compound	space group	case	theory	remark	result	measured
CdI2-type VI2	-	+3% [1-100] uniaxial strain	HSE06+D3	-	computed band-gap energy 3.5 eV	-
Mg2Sr3BaP4	Cm	-	r2SCAN	-	cell volume per atom 28 Å^3/atom	-
CoPt3O6	Cmmm	at 2 GPa	AM05+U+SOC	not the ground state	largest local magnetic moment (spin contribution) 2.773 Bohr magnetons; largest absolute orbital contribution to an atom's magnetic moment 0.254 Bohr magnetons	-
ZnCu2GeSe3Te	Cm	at the lattice parameters of Cu2CdGeSe3Te	HSEsol	doubtful	computed E_g^dir 0.565 eV	-
NiPdSr	Imma	-	SevenNet-0 (machine-learned potential)	-	E_f -0.3 eV/atom	-
NbYMg2O6	R3	-	r2SCAN	-	E_f -3.2 eV/atom	-
CdP2	I4122	-	PBEsol	-	lowest q = 0 optical phonon frequency ν_opt (minus sign if imaginary) 64.21 cm-1; lattice thermal conductivity (κ_xx + κ_yy + κ_zz)/3 at room temperature 5.038 W/mK; lattice thermal conductivity perpendicular to the c axis at room temperature 4.091 W/mK; κ_ph ∥ c at room temperature 6.933 W/mK; mean κ_lat of the monoisotopic crystal at room temperature 5.116 W/mK	CdP2 (P43212): thermal conductivity = 15 W/(m K) (single crystal, 300 K)
SrHOBr	P63mc	-	r2SCAN	-	static dielectric constant 6	-
Fe3WSi2	P4/mmm	-	r2SCAN	-	cell volume per atom 11 Å^3/atom	-
GaPt2Sr2	C2/m	-	r2SCAN	-	cell volume per atom 24 Å^3/atom	-
NiCo2Fe6Si3	Imm2	-	SevenNet-0 (machine-learned potential)	-	bulk modulus B 193 GPa	-
CuLa2Ca	R-3m	-	r2SCAN	-	cell volume per atom 35 Å^3/atom	-
AuRb2H5	I4mm	at the lattice parameters of Cs2AuH5	r2SCAN	-	static dielectric constant 7	-
AlNiWTi	F-43m	-	LDA	-	cell volume per atom 14 Å^3/atom	-
IrRu2V3	C2/m	-	OFR2	-	computed band-gap energy 0.0 eV	-
Mo2HfO8	P-3m1	-3.6% (0001) biaxial strain, out-of-plane dimension fixed	rVV10	doubtful: it relaxed to a cell whose proportions differ from the given one's by over 8%	lowest q = 0 optical phonon frequency ν_opt (minus sign if imaginary) -74.54 cm-1	-
HgCs2ClBr3	Immm	-	mBEEF	-	computed E_g^dir 2.480 eV	-
V2Pt3	I4/mmm	-	PBEsol	-	unit-cell parameter a 2.694 Å; lattice constant c 19.30 Å; density 16.29 g/cc; average nearest-neighbor distance 2.645 Å	-
Cd2MgBa3O6	C2	-	PBEsol	-	conduction-band effective mass 0.43 mₑ	-
Ba2PtCuSb2	Amm2	-	r2SCAN+SOC	-	electronic density of states near the Fermi level (within about 0.4 eV) 0.407 states/eV per atom	-
Y2Pt3AuAl2	P3m1	-	PET-OMat-S (machine-learned potential)	-	bulk modulus B 120 GPa	-
GeCu2O4	Fddd	+2% biaxial strain in the (110) plane	LDA	-	largest local magnetic moment (spin contribution) 0.000 Bohr magnetons	unstrained GeCu2O4 (I41/amd): ordered moment = 0.89 μB (for Cu, 2 K, neutron powder diffraction)
ZrGeO4	I41/a	ε_biax = +0.8% in the (100) plane	PBEsol	-	lowest q = 0 optical phonon frequency ν_opt (minus sign if imaginary) 158.2 cm-1	-
Cu2Si	Immm	-	HSE06	-	electronic density of states near the Fermi level (within about 0.2 eV) 0.219 states/eV per atom; avg. Fermi velocity v_F 9.764 10⁵ m/s	-
1T-NbTe2	P-3m1	at 2 GPa	optB88-vdW	-	lowest q = 0 optical phonon frequency ν_opt (minus sign if imaginary) 107.6 cm-1	-
Ti2TaSb	P4/mmm	-	PET-OMAD-S (machine-learned potential)	-	cell volume per atom 18 Å^3/atom	-
PdCu5	P-62m	-	HSE06	-	cell volume per atom 13 Å^3/atom	-
Ga2AsSb	Cm	+1.5% [100] uniaxial strain	r2SCAN	-	lowest q = 0 optical phonon frequency ν_opt (minus sign if imaginary) 51.65 cm-1	-
Ga3InAs2Sb2	Pm	-	PBEsol	-	Debye temperature (elastic) 258.3 K	-
Ga2Se3	Pnma	-	r2SCAN+rVV10	-	E_f -0.6 eV/atom	Ga2Se3 (phase not stated): formation enthalpy = -406 kJ/mol
Rh2LaBaGe2	P4mm	-	PBEsol	-	lowest q = 0 optical phonon frequency ν_opt (minus sign if imaginary) 83.51 cm-1; phonon-limited in-plane resistivity ρ_ab at room temperature 52.84 μΩ cm; phonon contribution to the c-axis resistivity at room temperature 81.14 μΩ cm; e-ph coupling constant 0.287; electron mean free path (EMFP) at room temperature 5.744 nm	-
Al3CuNiPt	Amm2	-	BLYP	doubtful: it includes the strain energy of another functional's geometry	E_f -0.5 eV/atom	-